Computed values

| compound | symmetry | case | theory | calculated electronic band gap [eV] | experimental value |
|---|---|---|---|---|---|
| ordered Sn0.5Ge0.5Sb2Te4 | C2/m | - | vdW-DF-cx | 0.1 | - |
| Na3As-type rubidium arsenide(0001) | - | 21.8 Å film | PBE | 0.0 | - |
| titanium diselenide (TiSe2) | - | free-standing 2D crystal | r²SCAN | 0.9 | - |
| Fe1 Ni1 O2 | P4/mmm | - | LDA | 0.0 | - |
| 1T-SnSe2 | P-3m1 | sheet, 1 layer | HSEsol | 1.4 | bulk SnSe2 (P-3m1): band gap 1.0 eV |
| AgMg2GaS4 | Pmn21 | - | WC | 2.2 | - |
| ordered Ga0.4Al0.6P(010) | Cm | 3.9 Å film | HSE06@PBE | 2.9 | - |
| ordered CdSe0.5Te0.5(11-20) | P3m1 | 8.9 Å film | PBE0@PBE | 2.9 | - |
| K3Sb | P63/mmc | (0001) surface, 16.0 Å film | HSE06@PBE | 1.0 | K3Sb (hexagonal, Na3As type, P63/mmc): band gap 1.1 eV (n-type) |
| Zn3Al2N4 | C2/c | - | HSE06@PBE | 2.5 | - |
| ordered Mg0.75Zn0.25S(11-20) | P-6m2 | 6.3 Å film | PBEsol | 2.3 | - |
| Mo1 N2 Ru1(11-20) | P63/mmc | 4.3 Å film | PW91 | 0.0 | - |
| M'-YTaO4 | P2/c | (010) surface, 5.4 Å film | PBEsol | 4.7 | bulk YTaO4 (P2/c): band gap 5.1 eV (powder, absorption edge and luminescence excitation) |
| B3 silver chloride | - | - | PBEsol | 1.0 | AgCl (Fm-3m): band gap 3.25 eV |
| Al2 Si2 Y1(11-20) | P-3m1 | 10.4 Å film | WC | 0.0 | bulk Al2 Si2 Y1 (CaAl2Si2 type, P-3m1): band gap 0 eV (a metal, no gap) |
| wurtzite AlN | P63mc | (11-20) surface, 9.4 Å film | LDA | 2.9 | bulk AlN (2H wurtzite, P63mc): band gap 6.3 eV (direct) |
| Hg2AsI | R3m | (11-20) surface, 6.8 Å film | PBEsol | 1.6 | - |
| SnGeSTe | R3m | (11-20) surface, 4.1 Å film | PBEsol | 1.0 | - |
| K3P | P63/mmc | (0001) surface, 10.1 Å film | HSE06@PBE | 0.8 | - |
| CdBrI | P3m1 | sheet, 4 layers | HSE06@PBE | 2.5 | - |
| Mg2 O1 S1(110) | P4/mmm | 14.6 Å film | PBE0@PBE | 5.2 | - |
| Se8 Ti1 W1 Zr2 | C2/m | - | LDA | 0.0 | - |
| Nb2 S4 Se4 Sn1 W1 | Pmm2 | - | LDA (VWN) | 0.0 | - |
| ordered PtGe0.5Si0.5(100) | Pmn21 | 5.4 Å film | r²SCAN | 0.0 | - |